HSEsol gives Rb3TlCu2Nb2O2Te6 in P21 a volume of 32.6 Å^3/atom.
DFT-r2SCAN predicts that monoclinic Co2LuSi2Zr in P21/m has a volume of 15.3 Å^3/atom.
DFT-r2SCAN predicts that hexagonal Nb4S8Sm in P63/mmc has a volume of 21.2 Å^3/atom.
DFT-r2SCAN predicts that Sc37Si30S7 in C2/m has a volume of 18.9 Å^3/atom.
DFT-r2SCAN gives tetragonal IrZr2 in I4/mcm a volume of 20.4 Å^3/atom.
r2SCANh gives Cs8Sn7PoI8O48 in P312 a volume of 18.5 Å^3/atom.
DFT-r2SCAN gives triclinic Ge12O48PbSi11 in P1 a volume of 13.5 Å^3/atom.
r2SCAN+rVV10 predicts that Ruddlesden-Popper barium orthostannate in I4/mmm has a volume of 16.2 Å^3/atom. Experiment gives it a volume of 16.17 Å³/atom (diffraction).